Simulation summary

With HSE06@PBE, we obtain for GeSi$_{2}$N$_{4}$ (Pm, no. 6) (+1% (001) biaxial strain) a calculated direct gap E$_{g}$,dir of 4.845 eV.
Calculations on TaMoTe$_{4}$ (P$\bar{6}$m2, no. 187) (-1.2% (0001) biaxial strain) with r2SCAN+rVV10 yield an average DOS within approximately ±0.2 eV of the Fermi level of 0.511 states/eV per atom.
Calculations on LiGdOS (P4/nmm) (+1% biaxial strain in the (001) plane, other dimensions held) with PBE yield a magnetic moment per atom of 1.8 μ_B/atom.
With r2SCAN+rVV10, we obtain for RuPdNiSi$_{6}$ (Imm2, no. 44) a calculated VBM–CBM gap of 0.0 eV.
Calculations on brownmillerite Sr$_{2}$Fe$_{2}$O$_{5}$ (Ima2, no. 46) (ferromagnetic order) with PBE yield a formation enthalpy of -2.2 eV per atom. Measurements on Sr2Fe2O5 (Ima2) find a formation enthalpy of -509.6 kcal/mol (298 K).
With PBE, we obtain for V$_{2}$AlSn$_{2}$ (Cmce, no. 64) a formation enthalpy of -0.1 eV per atom.
With PBEsol, we obtain for Sr$_{2}$HfTiO$_{6}$ (Amm2, no. 38) a lowest zone-centre optic mode frequency (negative when imaginary) of 73.05 cm-1.
With PBEsol, we obtain for Fe$_{3}$Co$_{2}$Ni$_{7}$ (Pmmm, no. 47) a magnetic moment per atom of 1.3 μ_B/atom.
Calculations on CaZn$_{2}$ (P6$_{3}$/mmc, no. 194) with PBE yield a mass per unit volume of 4.661 g cm⁻³, an average nearest-neighbor distance ⟨d$_{NN}$⟩ of 2.899 Å, an a-axis lattice constant of 5.622 Å, a cell length c of 8.894 Å and an average nearest-neighbor distance at the 16-coordinate Ca site of 3.298 Å.
Calculations on In4Ga3AlN8 (P3m1) with vdW-DF-cx (remark: doubtful: it includes the strain energy of another functional's geometry) yield a formation enthalpy of -0.5 eV per atom.
Calculations on wurtzite GaN (ε$_{biax}$ = +1.5% in the (0001) plane, all other strains zero) with Tersoff (force field) (remark: without LO-TO splitting) yield a highest-frequency Γ mode without LO–TO splitting of 758 cm-1. Measurements on unstrained GaN (P63mc) find a highest zone-centre phonon of 692 cm⁻¹ (300 K, inelastic x-ray scattering).
Calculations on Pb$_{2}$AlNbO$_{6}$ (P4/mmm, no. 123) with PBE yield an atomic volume of 13 Å3/atom.
Calculations on ordered Si$_{0.5}$Ge$_{0.5}$ (P3m1, no. 156) (pressure: 3 GPa) with GW (G0W0@PBEsol) yield a calculated direct gap E$_{g}$,dir of 1.571 eV.
With rev-vdW-DF2, we obtain for In$_{2}$B$_{3}$As$_{5}$ (Fmm2, no. 42) (pressure: 0.5 GPa) an average DOS within approximately ±0.2 eV of the Fermi level of 0.373 states/eV per atom.
With r2SCAN+D3(BJ)-ATM, we obtain for ZrSn$_{3}$S$_{8}$ (R$\bar{3}$m, no. 166) (under uniaxial strain of +1.6% in the [0001] direction) a lowest zone-centre optic mode frequency (negative when imaginary) of 23.93 cm-1.
With PBE, we obtain for WZrSb$_{2}$Cl$_{2}$ (P$\bar{6}$m2, no. 187) a calculated VBM–CBM gap of 0.0 eV.